First-principles data

DFT-PBEsol gives ordered PtI0.5Br1.5 [P1, #1] (-2% biaxial strain parallel to (001)) a volume of 28 Å³ per atom.

DFT-PBEsol gives ordered In0.2Al0.8Sb0.2As0.8 [R3m, #160] (+0.5% biaxial strain parallel to (11-20)) a volume of 25 Å³ per atom.

PBEsol+D3 predicts that NaCl-type SrO (+2.4% biaxial strain parallel to (110)) has a volume of 17 Å³ per atom. Experiment gives unstrained SrO (Fm-3m) a volume of 17.01 Å³/atom (diffraction).

DFT-r2SCAN predicts that Zn3PI3 [Pm, #6] ([100] axis strained uniaxially by -2.4%) has a volume of 30 Å³ per atom.

DFT-r2SCAN gives ordered Mg0.75Cd0.25Se [R-3m, #166] a volume of 21 Å³ per atom.

DFT-HSE06 predicts that MgIn2Se4 [Fd-3m] has a volume of 26 Å³ per atom.

DFT-r2SCAN gives ordered ZnGaSnSb2.5P0.5 [C2, #5] a volume of 29 Å³ per atom.

DFT-r2SCAN gives FePtNi2 [F222, #22] a volume of 12 Å³ per atom.

DFT-PBEsol predicts that TiCoAl [I4mm, #107] ([001] axis strained uniaxially by -1.5%) has a volume of 13 Å³ per atom.

DFT-PBEsol predicts that CoCd3O4 [Pmmm] has a volume of 12 Å³ per atom.

DFT-HSE06 predicts that ordered CuIn0.5Ga0.5SeTe [C2, #5] (+3% biaxial strain parallel to (001)) has a volume of 27 Å³ per atom.

r²SCAN+D3(BJ) predicts that AlB2-type TiB2 [P6/mmm, #191] has a volume of 8 Å³ per atom. Experiment gives TiB2 (P6/mmm) a volume of 8.59 Å³/atom (diffraction).

DFT-r2SCAN gives PtCd5 [P-62m, #189] a volume of 19 Å³ per atom.

MS-PBEl gives BGe2P [I-42d, #122] a volume of 17 Å³ per atom.

PET-OMAD-S (machine-learned potential) gives Cd4SSe2Te [P-4m2] a volume of 29 Å³ per atom.

DFT-r2SCAN predicts that Cd2SnO4 [Pbam] (-1.2% biaxial strain in the (100) plane) has a volume of 13 Å³ per atom. As measured, unstrained Cd2SnO4 (Pbam) has a volume of 12.51 Å³/atom (diffraction).